In3Sc2P5 [R-3m] by HSE06 -> calculated band gap 0.00 eV
SrSn3Ti4O12 [Amm2], -0.5% uniaxial strain along [010] by M06-SX -> calculated band gap 2.82 eV
FeNi2Se4 [C2/m], ↑↑ spin arrangement by HSE06 -> calculated band gap 0.00 eV; vs experiment: FeNi2Se4 (C2/m): band gap = 0 eV (metallic, no gap)
Cu5Pt3 [P4/mmm] by BEEF-vdW -> calculated band gap 0.00 eV
Cs2LiCrH6 [P-3m1], opposite spins on successive (0001) layers by ωB97X (remark: doubtful: the k-mesh, or the interpolation on it, may be too coarse) -> calculated band gap 10.16 eV
Lu2Mn2O3Se2 [I4/mmm], constrained to the Lu2Fe2O3Se2 lattice by GGA-PBEsol -> calculated band gap 0.00 eV
AgLi2InF6 [R3] by evGW0@r2SCAN -> calculated band gap 5.84 eV
Mg3Ag4Al [I4/mmm], constrained to the Mg3Pd4Al lattice by HSE06 -> calculated band gap 0.00 eV
WCo [Pmma] by HSE06 -> calculated band gap 0.00 eV
Ag2SiTe3 [Imm2] by GGA-PBEsol -> calculated band gap 0.00 eV
N2O [Pnma] by mTASK -> calculated band gap 7.68 eV
Ag2MgSnS4 [Ama2] by PBE0 -> calculated band gap 2.13 eV
trirutile Li2TiF6 by evGW0@r2SCAN -> calculated band gap 9.53 eV
PtPdSi2 [P21/m], +1.2% biaxial strain in the (010) plane by AM05 -> calculated band gap 0.00 eV
Ni2AuCuIn2 [P-6m2] by HSE06 -> calculated band gap 0.00 eV
Be4FeSn [F-43m] by HSE06 -> calculated band gap 0.66 eV
Li2CdSiS2Se2 [Cc], biaxially strained by -1.5% in the (001) plane by HSE12 -> calculated band gap 3.46 eV
Ba4NiAu [C2/m] by r²SCAN -> calculated band gap 0.00 eV
In2Al4As5P [P3m1], constrained to the Ga2Al4As5P lattice by evGW0@r2SCAN -> calculated band gap 1.66 eV
Cu4O3 [I41/amd], +0.75% uniaxial strain along [100] by HSE06 (remark: doubtful) -> calculated band gap 1.81 eV; vs experiment: Cu4O3 (I41/amd): band gap = 1.5 eV (film, optical absorption)
O [P42/mnm] by LDA+SOC -> calculated band gap 0.88 eV
ordered In0.5Ga0.5N [P-3m1] by M05 -> calculated band gap 2.27 eV; vs experiment: In0.5Ga0.5N (alloy, wurtzite, P63mc): band gap = 1.75 eV (film, 295 K, optical absorption)
beta-WB [Cmcm], -0.8% uniaxial strain along [010] by HISS+SOC -> calculated band gap 0.00 eV; vs experiment: unstrained WB (β, orthorhombic Bf CrB-type, Cmcm): band gap = 0 eV (metallic, no gap)
Ba2SOCl2 [C2], on the lattice of Ca2SOCl2 by LDA -> calculated band gap 1.67 eV
CrVO4 [C2/m] by HSE06 -> calculated band gap 2.26 eV; vs experiment: CrVO4 (orthorhombic CrVO4-type (phase III), Cmcm): band gap = 2.62 eV (powder, 300 K, optical absorption)
CaMgGa2Al [I-4m2] by optPBE-vdW -> calculated band gap 0.00 eV
CdBi2S4 [R-3m] by SCAN0 -> calculated band gap 2.47 eV
C2H6Se6 [P21/c] by r2SCAN+D3(BJ) -> calculated band gap 0.58 eV
Lu2NbVO8 [C2], at 4.5 GPa by HSE06 -> calculated band gap 4.13 eV
PdCrSe4 [P2/m], opposite spins on successive (010) layers by rev-vdW-DF2 -> calculated band gap 0.00 eV
MgTa2S4 [Imm2], at 4 GPa by v2-sregTM -> calculated band gap 0.18 eV
SrCaV2O7 [C2] by r2SCANh -> calculated band gap 4.65 eV